At the DFT-PBE level, dicalcium stannate (Pbam, #55) (under uniaxial strain of -0.5% in the [001] direction) shows a volume per atom of 13.4 Å^3/atom. When unstrained Ca2SnO4 (Pbam) is measured, the volume is 13.02 Å³/atom (diffraction).

At the PET-OMAD-S (machine-learned potential) level, SrHf2W2S6 (P4/mmm) shows an elastic stiffness coefficient c44 of 43.47 GPa.

At the DFT-PBEsol level, TiNb5W2C4 (Pm) (+0.8% uniaxial strain along [001]) shows a volume per atom of 13.2 Å^3/atom.

At the r²SCAN+rVV10 level, Zn2GaAl3O8 (Cm) (remark: doubtful) shows a hole effective mass mh* harmonically averaged over directions of 1.882 m₀.